Crystal	Space group	Case	Theory	Remark	Result	measured
Lu2Bi4O9	C2/m	-	r²SCAN	-	calculated minimum direct band gap 1.396 eV	-
La5V2O12	No. 12	ferromagnetically ordered	r²SCAN	-	length of lattice vector a 12.76 Å; b 5.948 Å; c-axis lattice parameter 7.786 Å; density ρ 5.824 g/cm3; mean NN distance 2.139 Å; cell angle beta (conventional cell) 107.5 degrees	-
TiTa4Co5	No. 123	-	GGA-PBEsol	-	average DOS within approximately ±0.2 eV of the Fermi level 0.961 states/eV per atom	-
C8H6N2O2Se4	No. 2	-	r²SCAN+D4	-	V/N 13.2 A^3/atom	-
PbAl2S4	No. 97	-	r²SCAN	-	harmonic average of the effective mass of holes over crystal directions 1.168 m_e	-
PdCo2PtGe2	No. 38	-	optB86b-vdW	doubtful: it includes the strain energy of another functional's geometry	E_f -0.12 eV per atom	-
epsilon-nickel nitride	-	under biaxial strain of +3% in the (10-10) plane	vdW-DF2	-	average DOS within approximately ±0.2 eV of the Fermi level 0.620 states/eV per atom	-
InGaSSe	-	free-standing 2D crystal	GGA-PBEsol	-	conduction band minimum below the vacuum level 3.66 eV	-
Cs3RhF6	No. 225	-	TM	doubtful: it includes the strain energy of another functional's geometry	relative energy E_rel (reference: C2/m structure) 3.40 meV per atom	-
Ga3B3As4Sb2	No. 156	-	PET-MAD-S 1.6 (machine-learned potential)	-	E_f -0.03 eV per atom	-
high-pressure clinoenstatite (magnesium metasilicate)	No. 15	+3.6% shear, axes [001] and [010]	HSE06+BSE	-	n at 589 nm including e–h interaction 1.720	unstrained MgSiO3 (enstatite): refractive index 1.65 (approximate average index)
MgLi2SiSe4	I-42m	-	r²SCAN	-	median energy of optical transitions 6.829 eV	-
iron(II) telluride	No. 194	-	rSCAN	-	average DOS within approximately ±0.2 eV of the Fermi level 0.846 states/eV per atom; avg. Fermi velocity v_F 3.614 10⁵ m/s; spin polarization near the Fermi level -41.70 %; maximum local spin moment 2.812 μB	FeTe (P4/nmm): ordered moment 2 μB (for Fe)
silver dimolybdate	No. 2	-	GGA-PBEsol	-	E_f -1.47 eV per atom	-
ε-cobalt	No. 213	under biaxial strain of -2.4% in the (001) plane	MACE-MPA-0 (machine-learned potential)	-	V/N 10.9 A^3/atom	unstrained Co (Fm-3m): volume 11.17 Å³/atom (diffraction)
Ga2GeN	No. 194	-	OFR2	-	V/N 13.8 A^3/atom	-
Li2InNiF8	No. 65	-	r²SCAN+rVV10	doubtful: it includes the strain energy of another functional's geometry	E_f -2.68 eV per atom	-
CsUAuSe3	No. 63	-	PET-OMat-S (machine-learned potential)	-	V/N 31.1 A^3/atom	-
Mg2Ge2P3As	Pm	-3% uniaxial strain along [001]	HSE	-	ΔE vs. the undeformed cell 4.744 meV per atom; axial stress under uniaxial loading (tensile positive) -2.211 GPa	-
In2Hf2O7	C2/m	on the lattice of Ga2Hf2O7	HSE	doubtful	harmonic average of the effective mass of holes over crystal directions 1.807 m_e	-
Mg2Ir2Ga3	C2/m	-1.2% biaxial strain in the (001) plane	mBEEF	-	average DOS within approximately ±0.2 eV of the Fermi level 0.356 states/eV per atom	-
InGaSe3	No. 194	-	MACE-MPA-0 (machine-learned potential)	-	E_f -0.41 eV per atom	-
Cs2PtTeO6	No. 164	-	GGA-PBEsol	-	compression modulus 35 GPa	-
orthorhombic bismuth(III) selenide	No. 62	-	r²SCAN	-	V/N 29.7 A^3/atom	volume 28.11 Å³/atom (diffraction)